1. tantalum dioxide fluoride (TaO₂F) (space group Imma): r2SCAN+rVV10 density 6.53 g/cm³, energy above competing phases 11 meV/atom, cohesive energy 7.00 eV/atom
2. Cs₂AgTaTe₄ (space group Fddd): r2SCAN+rVV10 formation energy -0.78 eV per atom
3. PtBiSb (space group P3m1): r2SCAN+D4 density 11.45 g/cm³, energy above competing phases 120 meV/atom, states at Fermi level 0.54 per eV per atom
4. PaPt (space group Pm-3m): DFT-r2SCAN density 16.50 g/cm³, energy above competing phases 238 meV/atom, cohesive energy 6.76 eV/atom, states at Fermi level 1.60 per eV per atom
5. Ac2AlTiO5N (space group I4mm): DFT-HSE06 calculated least direct gap 3.95 eV, calculated band gap with spin-orbit coupling 3.90 eV, density 8.54 g/cm³, energy above competing phases 16 meV/atom
6. Mg₇AlSbTe₇ (space group Pmm2): DFT-HSE06 calculated band gap 2.74 eV
7. SnV₂I₆ (space group P-31m), (2-1-12) surface: r2SCAN+rVV10 surface energy 0.31 J/m²
8. MgAlIO₆ (space group P4₂nm): DFT-r2SCAN bulk modulus 184 GPa
9. half-Heusler VNiSb: DFT-r2SCAN formation energy -0.22 eV per atom
10. CuMgBe2AlO5 (space group R3m): DFT-r2SCAN electronic permittivity by r2SCAN 4.11
11. AgAu₂ScGa₂O₆ (space group C2/m), (100) surface: DFT-r2SCAN ionization potential 5.14 eV
12. ruthenium diantimonide (RuSb₂) (space group Pa-3): DFT-r2SCAN bulk modulus 117 GPa
13. Ba₂ScInTeSe₄ (space group Cmc2₁): r2SCAN+rVV10 net magnetic moment 0.00 μB per atom
14. Li2CaAl4Te8 (space group P-4): DFT-HSE06 calculated least direct gap 2.90 eV
15. Ba2W3S8 (space group P321): r2SCAN+rVV10, with faces that a learned potential relaxed and DFT didn't formation energy of a 5 nm particle, from slabs that a learned potential relaxed and DFT didn't -1.159 eV per atom
16. CsCl-type IrGa (space group Pm-3m): RPA on RPBE's orbitals, for r2SCAN's lowest face surface energy by the RPA 1.50 J/m²
17. C14 MgCo2 (space group P63/mmc): DFT-r2SCAN shear modulus 56 GPa, Young's modulus 146 GPa
18. PrMgCo₄ (space group F-43m): DFT-r2SCAN formation energy 0.07 eV per atom
19. HgCo12Si16O41Cl8 (space group Cm): r2SCAN+U+rVV10 exfoliation energy 8.1 meV/Å²
20. Na₂La₇ (space group P-3m1): r2SCAN+rVV10 formation energy 0.01 eV per atom
21. K₂Ni₂C₆O₁₅ (space group R-3c): r2SCAN+U density 2.56 g/cm³, energy above competing phases 67 meV/atom
22. Mn₂In₂O₇ (space group Fd-3m): r2SCAN+U shear modulus 110 GPa, Young's modulus 282 GPa
23. Nd₂Co₂Al (space group P4/mbm), face: (0 0 1): r2SCAN, with faces that a learned potential relaxed and DFT didn't formation energy of a 5 nm particle, from slabs that a learned potential relaxed and DFT didn't 0.119 eV per atom
24. Ti₂Zn₂N (space group P-3m1): DFT-r2SCAN shear modulus 91 GPa, Young's modulus 224 GPa
25. CdPtO₂(OH)₂ (space group C2/m): r2SCAN+rVV10 density 7.31 g/cm³, energy above competing phases 9 meV/atom, cohesive energy 3.95 eV/atom
26. iron diboride (FeB₂) (space group Pmma): DFT-r2SCAN volume 7.7 Å³ per atom [lab value: FeB2 (P6/mmm): volume 8.12 Å³/atom (diffraction)]
27. Ag2PbTe3 (space group P-3m1): r2SCAN+rVV10 density 8.23 g/cm³, energy above competing phases 79 meV/atom, cohesive energy 2.95 eV/atom, states at Fermi level 0.64 per eV per atom
28. LaSn₂Se₂I₃ (space group Cmcm): DFT-r2SCAN bulk modulus 16 GPa
29. NaTa₇Nb₂W₄Se₂ (space group P4/mmm): DFT-r2SCAN mean surface energy of the equilibrium shape 0.76 J/m², share of the equilibrium shape on its main form of face 76 %, flatness of the equilibrium shape 6.1, elongation of the equilibrium shape 1, sphericity of the equilibrium shape 0.55, formation energy of a 5 nm particle -0.109 eV per atom
30. Ge₇Si (space group R3m): DFT-r2SCAN shear modulus 57 GPa, Young's modulus 137 GPa
31. KCuZrS₃ (space group Cmcm), (001) surface: DFT-r2SCAN surface energy 0.51 J/m²
32. ScAlO3 (space group P63cm), O vacancy: the study of a defect (r2SCAN, against HSE06's band edges) mid-gap formation energy of an O vacancy at the oxygen-poor limit 0.14 eV